Al₄CoIrRh (space group Amm2, orthorhombic) (+2% (001) biaxial strain) was studied in HSE06, where its computed band gap equals 0.00 eV.

PtTi₃ (space group Cmcm, orthorhombic) was studied in PBEsol, where its bulk modulus equals 136 GPa.

Within PBEsol, CS₂ (space group Pbcn, orthorhombic) is found to have a computed smallest direct gap of 2.837 eV.

Within HSE06+D3, C₄H₈N₃O₄As (space group P1, triclinic) (at the lattice parameters of C₄H₈N₃O₄P) is found to have a computed smallest direct gap of 4.699 eV.

GdAg3Si2 (space group Imma) was studied in PBE+U, where its lattice constant a equals 8.431 Å, its lattice constant b equals 9.832 Å and its lattice constant c equals 5.563 Å.

Within PBEsol+DMFT, Cd₃Mg₄MnS₄Te₄ (space group Cm, monoclinic) (+3% [010] uniaxial strain) is found to have a largest lasting moment of a d shell in the paramagnet of 4.828 μB and a largest instantaneous moment of a d shell of 4.846 μB.

HfS₄Se₄Ti₂Zr (space group C2/m, monoclinic) was studied in r²SCAN+D3(BJ), where its shortest distance from Se to its first shell of neighbours equals 2.565 Å and its longest distance from Se to its first shell of neighbours equals 2.659 Å.

Lu4AsSb2Bi (space group P2/m) was studied in MACE-MPA-0 (machine-learned potential), where its shear modulus (Hill average) equals 38.89 GPa, its Young's modulus (Hill average) equals 97.21 GPa, its Poisson's ratio (Hill average) equals 0.250, its longitudinal speed of sound in a polycrystal equals 3.532 km/s, its transverse speed of sound in a polycrystal equals 2.040 km/s and its elastic Debye temperature equals 224.0 K.

Within HSE06, C₄H₁₄F₂CoN₂O₆ (space group P2₁/c, monoclinic) is found to have a volume of 8.8 Å³/atom.

Ag₂CoNi (space group P6̄m2, hexagonal) was studied in HSE06 (remark: doubtful), where its volume equals 15.3 Å³/atom.

Within PBEsol, Cu2FeAlO4 (space group P-31m) (remark: doubtful) is found to have an energy of formation of -1.57 eV/atom.

C₂₀H₁₂N₄S₄ (space group C2/c, monoclinic) (under 1 GPa) was studied in LDA, where its volume equals 9.5 Å³/atom. Experiment gives C20H12N4S4 (C2/c) at ambient pressure a volume of 11.37 Å³/atom (293 K, diffraction).